First-principles data

CsKBr2 (P4/mmm) | PET-OMAD-S (machine-learned potential) | volume 41.8 Å³/atom
cubic gallium(III) antimonide, uniaxially strained by +0.75% along [111] | GGA-PBEsol | volume 28.6 Å³/atom
sphalerite (zinc(II) sulfide), uniaxially strained by -0.5% along [111] | GGA-PBEsol | volume 19.2 Å³/atom; vs observed: unstrained ZnS (F-43m): volume = 19.09 Å³/atom (diffraction)
cubic Al3In (Pm-3m, No. 221) | GGA-PBEsol | volume 18.6 Å³/atom
tetragonal MgZnO2 (P-4m2, No. 115), ε_biax = -0.8% in the (100) plane | rigid-ion Morse (force field) | volume 11.8 Å³/atom
B2 RuAl (Pm-3m), at 12 GPa | GGA-PBE | volume 12.9 Å³/atom; vs observed: RuAl (Pm-3m) at ambient pressure: volume = 13.39 Å³/atom (diffraction)
rock salt scandium monophosphide (Fm-3m, No. 225) | GGA-PBE | volume 18.8 Å³/atom; vs observed: volume = 18.74 Å³/atom (diffraction)
zircon-type LuPO4 (I41/amd), at 12 GPa | GGA-PBE | volume 11.1 Å³/atom; vs observed: LuPO4 (I41/amd) at ambient pressure: volume = 11.44 Å³/atom (298 K, diffraction)